When Cl5Fr2OW [I4mm] is calculated with r²SCAN+U+rVV10, the calculated smallest valence-to-conduction band separation at the same k-point is 2.95 eV and the calculated band-gap energy (incl. SOC) is 2.84 eV.

We ran HSE06 hybrid DFT on CdTeAt [C2/m] and found that its calculated smallest valence-to-conduction band separation at the same k-point is 1.81 eV, its calculated band-gap energy (incl. SOC) is 1.33 eV and its calculated minimum direct band gap with spin-orbit coupling is 1.44 eV.

We ran HSE06 hybrid DFT on Cl2I2Ta [Immm] and found that its calculated smallest valence-to-conduction band separation at the same k-point is 2.01 eV, its calculated band-gap energy (incl. SOC) is 1.93 eV and its calculated minimum direct band gap with spin-orbit coupling is 1.93 eV.

We ran r²SCAN+rVV10 on As3CrSr3 [Cmce] and found that its calculated smallest valence-to-conduction band separation at the same k-point is 0.35 eV.

When Cl6CuZn2 [C2/c] is calculated with r²SCAN+U+rVV10, the calculated smallest valence-to-conduction band separation at the same k-point is 1.23 eV.

When Br8NpPuRb2 [P-1] is calculated with HSE06 hybrid DFT, the calculated smallest valence-to-conduction band separation at the same k-point is 2.68 eV.

We ran HSE06 hybrid DFT on C15H12FN3O [P21] and found that its calculated smallest valence-to-conduction band separation at the same k-point is 3.68 eV and its calculated band-gap energy (incl. SOC) is 3.68 eV.

In the lab, Al4SiC4 (P63mc) shows a smallest direct gap of 3.2 eV (hexagonal wurtzite-type Al4SiC4, phase modulated spectroscopic ellipsometry). When Al4SiC4 [P63mc] is calculated with GW (G0W0 from r²SCAN), the calculated smallest valence-to-conduction band separation at the same k-point is 2.92 eV, the VBM quasiparticle weight Z is 0.79 and the QP renormalization factor Z_CBM is 0.81.

We ran HSE06 hybrid DFT on AsCLi2O7V [P21/m] and found that its calculated smallest valence-to-conduction band separation at the same k-point is 3.37 eV.

We ran HSE06 hybrid DFT on FeNa2O6Re [R-3] and found that its calculated smallest valence-to-conduction band separation at the same k-point is 2.68 eV and its calculated band-gap energy (incl. SOC) is 2.58 eV.

When Cl8Sn2TiTl [P-1] is calculated with HSE06 hybrid DFT, the calculated smallest valence-to-conduction band separation at the same k-point is 2.63 eV and the calculated band-gap energy (incl. SOC) is 2.62 eV.

When AsCsNiO4 [R-3] is calculated with HSE06 hybrid DFT, the calculated smallest valence-to-conduction band separation at the same k-point is 4.77 eV.

We ran HSE06 hybrid DFT on Na2PdSSe [Cmc21] and found that its calculated smallest valence-to-conduction band separation at the same k-point is 2.36 eV and its calculated band-gap energy (incl. SOC) is 1.75 eV.

We ran HSE06 hybrid DFT on BaFeN2 [Cmce] and found that its calculated smallest valence-to-conduction band separation at the same k-point is 1.76 eV.

We ran HSE06 hybrid DFT on AtClK2 [R-3m] and found that its calculated smallest valence-to-conduction band separation at the same k-point is 3.99 eV, its calculated band-gap energy (incl. SOC) is 3.07 eV and its calculated minimum direct band gap with spin-orbit coupling is 3.07 eV.

When Na15SnGe8P [Cmcm] is calculated with HSE06 hybrid DFT, the calculated smallest valence-to-conduction band separation at the same k-point is 0.22 eV.